formula & symmetry & system & functional & remark & result & experiment \\
\hline
monoclinic Sc5YN6 & C2/m, #12 & - & GGA-PBE & - & lattice constant a 16.85 Å; lattice constant b 3.244 Å; lattice constant c 5.623 Å & - \\
MgAgAs-type SnAuSc & - & - & GGA-PBEsol & - & lattice constant a 6.420 Å; density 9.053 g/cm³; mean distance to the nearest neighbour 2.780 Å; shortest distance between two atoms 2.780 Å & a = 6.422 Å (MgAgAs type, X-ray powder diffraction) \\
tetragonal NiRuSi2 & P4/mmm, #123 & - & GGA-PBEsol & - & lattice constant a 2.908 Å; lattice constant c 5.511 Å; density 7.693 g/cm³; mean distance to the nearest neighbour 2.453 Å; shortest distance between two atoms 2.430 Å & - \\
NaLi7O4 & P-43m & Co substituting for Na, 1 in 4 & GGA-PBE & - & lattice constant a 4.767 Å; mean distance from the doped site to its 10 nearest neighbours 2.240 Å; change in volume per atom -0.946 % & - \\
ScTlS2 & P63/mmc & Ca substituting for Tl, 1 in 8 & r²SCAN & - & lattice constant a 3.772 Å; lattice constant c 14.98 Å; mean distance from the doped site to its 6 nearest neighbours 2.972 Å; change in volume per atom -0.611 % & - \\
orthorhombic SnHfTe4 & Imma, #74 & Cl(Te) (next to 2 Hf and 1 Sn), 12.5% Cl-doped & r²SCAN & - & lattice constant a 8.007 Å; lattice constant b 8.205 Å; lattice constant c 12.31 Å; mean distance from the doped site to its 3 nearest neighbours 2.898 Å; change in volume per atom 0.838 % & - \\
orthorhombic CuAuO & Cmme, #67 & Pb(Au), 1 out of 8 & DFT-LDA & doubtful & lattice constant a 5.829 Å; lattice constant b 7.207 Å; change in volume per atom 2.937 % & - \\
orthorhombic Nb2O5 & Pmmn, #59 & Cl(O) (next to 2 Nb), 10% Cl-doped & GGA-PBEsol & - & lattice constant a 3.876 Å; lattice constant b 14.02 Å; lattice constant c 3.844 Å; mean distance from the doped site to its 2 nearest neighbours 2.513 Å; change in volume per atom 7.330 % & - \\
tetragonal Ga3SbS4 & I4/mmm, #139 & - & GGA-PBEsol & - & lattice constant a 5.382 Å; lattice constant c 10.66 Å & - \\
LN-type SnZnO3 & - & - & GGA-PBE & - & lattice constant a 5.339 Å; lattice constant c 14.20 Å; density 6.596 g/cm³; mean distance to the nearest neighbour 2.029 Å; shortest distance between two atoms 2.018 Å & a = 5.262, c = 14.003 Å (powder) \\
PtFe3 & - & (111)-oriented film, ~9 Å thick & GGA-PBE & - & lattice constant a 5.282 Å; mean distance to the nearest neighbour 2.612 Å; height between the outermost atoms 6.461 Å & - \\
hexagonal HfAlN2F & P-6m2, #187 & - & GGA-PBE & - & lattice constant a 3.337 Å; lattice constant c 6.111 Å & - \\
tetragonal AlRuTi2 & P4/mmm, #123 & - & GGA-PBEsol & doubtful: differences from other cells or methods may come from unequal k-meshes, smearings or other settings & lattice constant a 4.241 Å; lattice constant c 3.288 Å & - \\
hexagonal Hg3Li & P63/mmc, #194 & Mg(Li), 16.7% Mg doping, +1.2% biaxial strain in the (0001) plane & GGA-PBEsol & - & lattice constant a 6.318 Å; lattice constant c 4.746 Å; mean distance from the doped site to its 12 nearest neighbours 3.089 Å; change in volume per atom 0.703 % & - \\
TaNbN & P31m & - & r²SCAN & - & lattice constant a 5.297 Å; lattice constant c 4.961 Å & - \\
monoclinic Cu5Ni2 & C2/m, #12 & - & GGA-PBEsol & - & lattice constant a 8.273 Å; lattice constant b 2.496 Å; lattice constant c 7.481 Å; density 9.399 g/cm³; mean distance to the nearest neighbour 2.478 Å; β of the conventional cell 95.68 ° & - \\
tetragonal CuLaOSe & P4/nmm, #129 & - & GGA-PBE & - & lattice constant a 4.076 Å; lattice constant c 8.840 Å; density 6.725 g/cm³; mean distance to the nearest neighbour 2.456 Å; shortest distance between two atoms 2.385 Å & a = 4.067, c = 8.801 Å \\
tetragonal Co2Nb & I41/amd, #141 & Mn(Co), 25% Mn doping, -1% biaxial strain in the (001) plane & GGA-PBE & - & lattice constant a 4.703 Å; lattice constant c 6.866 Å; mean distance from the doped site to its 6 nearest neighbours 2.368 Å; change in volume per atom 1.137 % & - \\
monoclinic ReMoW2S8 & Pm, #6 & - & PBE+D3(BJ) & - & lattice constant a 7.033 Å; lattice constant b 3.143 Å; lattice constant c 9.416 Å; density 7.319 g/cm³; mean distance to the nearest neighbour 2.401 Å; β of the conventional cell 98.92 ° & - \\
Ti2C & R-3m & - & GGA-PBEsol & - & lattice constant a 3.053 Å; lattice constant c 14.31 Å; density 4.646 g/cm³; mean distance to the nearest neighbour 2.095 Å; shortest distance between two atoms 2.095 Å & - \\
trigonal Ga4Se3S & P3m1, #156 & - & PBE+D3(BJ) & - & lattice constant a 3.737 Å; lattice constant c 15.72 Å & - \\
Ga & Cmce & Ge substituting for Ga, 1 in 32 & GGA-PBEsol & - & lattice constant a 4.607 Å; lattice constant b 7.592 Å; lattice constant c 4.452 Å; mean distance from the doped site to its 7 nearest neighbours 2.701 Å; change in volume per atom 0.287 % & - \\
L12 Fe3Ga & Pm-3m & - & GGA-PBE & - & lattice constant a 3.663 Å; density 8.016 g/cm³; mean distance to the nearest neighbour 2.590 Å; shortest distance between two atoms 2.590 Å & a = 3.701 Å (diffraction) \\
AlTa4C3 MAX phase & - & Hg(Al), 12.5% Hg-doped & r²SCAN & - & lattice constant a 3.126 Å; lattice constant c 24.27 Å; mean distance from the doped site to its 12 nearest neighbours 3.027 Å; change in volume per atom 0.557 % & - \\